First-principles data

We ran DFT (r2SCAN) on Sn4O7 (#84) and found that its atomic volume is 13.4 A^3/atom. When bismuth zinc titanate (Bi2ZnTiO6) (#146) is calculated with hybrid DFT (HSE06), the atomic volume is 12.9 A^3/atom. We ran DFT (r2SCAN) on L12 PtFe3 and found that its atomic volume is 13.1 A^3/atom. Experiment gives it a volume of 14.49 Å³/atom (diffraction). When 1T-TiTe2 (P-3m1) is calculated with optB88-vdW, the atomic volume is 27.5 A^3/atom. In experiments on TiTe2 (P-3m1), the volume is 26.76 Å³/atom (diffraction). When FeCaF5 (#14) is calculated with r2SCAN+U, the atomic volume is 14.2 A^3/atom. When FeCaF5 (P21/c) is measured, the volume is 14.11 Å³/atom (diffraction). When Er10Pb4C3 (I4/mmm) is calculated with DFT (r2SCAN), the atomic volume is 23.8 A^3/atom. When Be2CuBS4 (#31) is calculated with DFT (r2SCAN), the atomic volume is 14.3 A^3/atom. When Sn2Sb2Se5 (P-3m1) is calculated with HSE06+D3, the atomic volume is 25.8 A^3/atom. We ran r2SCAN+rVV10 on AcOI (P4/nmm) and found that its atomic volume is 27.8 A^3/atom. We ran r2SCAN+rVV10 on rocksalt silicon monotelluride and found that its atomic volume is 23.9 A^3/atom. When NbSbO5 (#2) is calculated with hybrid DFT (HSE06), the atomic volume is 11.9 A^3/atom. When TlAsO3 (#14) is calculated with DFT (r2SCAN), the atomic volume is 17.8 A^3/atom. When BiRbS2 (#166) is calculated with DFT (r2SCAN), the atomic volume is 28.9 A^3/atom. We ran DFT (r2SCAN) on BiNa2SbSe4 (#5) and found that its atomic volume is 27.3 A^3/atom. We ran r2SCAN+rVV10 on MnKHTe (#63) and found that its atomic volume is 25.4 A^3/atom. We ran hybrid DFT (HSE06) on Al5Sc3O12 (#230) and found that its atomic volume is 9.9 A^3/atom. When MnLa2BaO5 (#140) is calculated with r2SCAN+U, the atomic volume is 15.7 A^3/atom. We ran DFT (r2SCAN) on Ba2La2Nd2Mg3HfTa2O18 (P21/c) and found that its atomic volume is 13.1 A^3/atom. When Tb2BaS4 (#62) is calculated with r2SCAN+rVV10, the atomic volume is 25.6 A^3/atom. We ran r2SCAN+rVV10 on bismuth telluroiodide (BiTeI) (#216) and found that its atomic volume is 39.9 A^3/atom. When CuDyO3 (#62) is calculated with r2SCAN+U+rVV10, the atomic volume is 10.6 A^3/atom. We ran DFT-PBEsol on Bi2GeO5 (#36) and found that its atomic volume is 14.4 A^3/atom. Experimentally, it has a volume of 14.46 Å³/atom (diffraction). When Li2Sr4O10 (#12) is calculated with r2SCANh, the atomic volume is 12.7 A^3/atom. When YZr2N3 (I4/mmm) is calculated with DFT (r2SCAN), the atomic volume is 12.8 A^3/atom. We ran r2SCAN+rVV10 on BeSi2CN2 (#119) and found that its atomic volume is 8.9 A^3/atom. We ran r2SCAN+U on β-magnesium molybdate (#12) and found that its atomic volume is 13.4 A^3/atom. In experiments on it, the volume is 13.23 Å³/atom (293 K, diffraction). When Ta4MoC4 (I4/m) is calculated with DFT (r2SCAN), the atomic volume is 11.9 A^3/atom. When ScGeSe (P4/nmm) is calculated with DFT-PBEsol, the atomic volume is 18.9 A^3/atom. When HfCuTlS3 (#62) is calculated with DFT (r2SCAN), the atomic volume is 21.5 A^3/atom. We ran DFT (r2SCAN) on AlSi4As (#31) and found that its atomic volume is 21.1 A^3/atom. We ran DFT (r2SCAN) on antifluorite K2O (Fm-3m) and found that its atomic volume is 21.5 A^3/atom. Experiment gives K2O (Fm-3m) a volume of 22.22 Å³/atom (diffraction). We ran DFT (r2SCAN) on Tm5AsS5 (C2/m) and found that its atomic volume is 22.3 A^3/atom.